With PET-MAD-S 1.6 (machine-learned potential), we obtain for InAl₃As₃N in Pm, monoclinic a lowest zone-centre optic mode frequency (negative when imaginary) of 21.83 cm^-1.
With DFT-r2SCAN, we obtain for GaAl₄NAs₄ in Imm2, orthorhombic (P = 6 GPa) a lowest zone-centre optic mode frequency (negative when imaginary) of 72.64 cm^-1.
With DFT-r2SCAN, we obtain for calcite-type ZnCO₃ (P = 3 GPa) a lowest zone-centre optic mode frequency (negative when imaginary) of 155.7 cm^-1, an average lattice thermal conductivity at room temperature of 6.856 W m-1 K-1, a lattice thermal conductivity perpendicular to the c axis at room temperature of 6.671 W m-1 K-1, a phonon thermal conductivity along the c-axis at room temperature of 7.223 W m-1 K-1 and a direction-averaged lattice contribution to the thermal conductivity at room temperature with every element isotopically pure of 6.981 W m-1 K-1. Experimentally, ZnCO3 (R-3c) has a thermal conductivity of 3.47 W/(m K) (polycrystal, 308 K, Birch-type apparatus on machined disks). Experimentally, ZnCO3 (R-3c) at ambient pressure has a thermal conductivity of 3.43 W/(m K) (polycrystal, 97% dense, 308 K, steady state). Experimentally, ZnCO3 (smithsonite, R-3c) at ambient pressure has a thermal conductivity of 2.56 W/(m K) (298 K).
Calculations on YZn₂GaAl in Imm2, orthorhombic with DFT-PBEsol yield a lowest zone-centre optic mode frequency (negative when imaginary) of 95.38 cm^-1, a total EPC strength λ of 0.182 and an electronic mean free path ℓ at room temperature of 19.70 nm.
With DFT-PBEsol, we obtain for CsZnAlF6 in P312 a lowest zone-centre optic mode frequency (negative when imaginary) of 58.39 cm^-1, a mean electronic dielectric constant ε_∞ of 2.058, a polarization-averaged long-wavelength refractive index of 1.435 and a double refraction (n_e − n_o) of -0.014.
With PET-OMat-S (machine-learned potential), we obtain for D022 TaNi3 in I4/mmm (-3.6% biaxial strain in the (001) plane) a lowest zone-centre optic mode frequency (negative when imaginary) of 143.5 cm^-1.
Calculations on CdSnGe₂O₆ in R3, rhombohedral (in the MgSnGe₂O₆ lattice) with rVV10 yield a lowest zone-centre optic mode frequency (negative when imaginary) of 78.05 cm^-1.
With DFT-r2SCAN, we obtain for HgSc₂Se₂Te₂ in C2, monoclinic (+3% equibiaxial strain in (001)) a lowest zone-centre optic mode frequency (negative when imaginary) of 19.15 cm^-1, a mean electronic dielectric constant ε_∞ of 6.971 and a polarization-averaged long-wavelength refractive index of 2.640.
With DFT-r2SCAN, we obtain for TiNb₂Au₉ in P3̄m1, trigonal a lowest zone-centre optic mode frequency (negative when imaginary) of 36.06 cm^-1.
Calculations on SrMoO₄ in R3̄m, rhombohedral with N12 yield a lowest zone-centre optic mode frequency (negative when imaginary) of -288.7 cm^-1, a mean electronic dielectric constant ε_∞ of 10.31 and a polarization-averaged long-wavelength refractive index of 3.210. When SrMoO4 (I41/a) is measured, the refractive index is 1.91 (at 589 nm).
Calculations on YAlO₃ in P2₁/m, monoclinic with DFT-PBEsol yield a lowest zone-centre optic mode frequency (negative when imaginary) of 91.22 cm^-1, a mean electronic dielectric constant ε_∞ of 3.365 and a polarization-averaged long-wavelength refractive index of 1.834. Measurements on YAlO3 (Pnma) find a refractive index of 1.938 (at 589 nm). Measurements on YAlO3 (orthorhombic distorted perovskite (Pbnm), Pnma) find an electronic permittivity of 3.7 (single crystal, along c, 300 K, spectroscopic ellipsometry).
With PET-MAD-S 1.6 (machine-learned potential), we obtain for RbInSe in Cmcm a lowest zone-centre optic mode frequency (negative when imaginary) of 44.19 cm^-1.
Calculations on RbMgSb in P4/nmm, tetragonal (P = 1.5 GPa) with DFT-r2SCAN yield a lowest zone-centre optic mode frequency (negative when imaginary) of 66.60 cm^-1, a mean electronic dielectric constant ε_∞ of 6.516 and a polarization-averaged long-wavelength refractive index of 2.553.
Calculations on BeCdGe₂As₄ in I4̄, tetragonal with DFT-r2SCAN yield a lowest zone-centre optic mode frequency (negative when imaginary) of 70.95 cm^-1.
Calculations on AlSCl in R3m, rhombohedral with rev-vdW-DF2 yield a lowest zone-centre optic mode frequency (negative when imaginary) of 76.24 cm^-1, an average lattice thermal conductivity at room temperature of 7.221 W m-1 K-1, a lattice thermal conductivity perpendicular to the c axis at room temperature of 10.07 W m-1 K-1 and a direction-averaged lattice contribution to the thermal conductivity at room temperature with every element isotopically pure of 7.392 W m-1 K-1.
Calculations on Ba₂Ni₂SnSbGe₄ in Amm2, orthorhombic with DFT-PBEsol yield a lowest zone-centre optic mode frequency (negative when imaginary) of 66.51 cm^-1.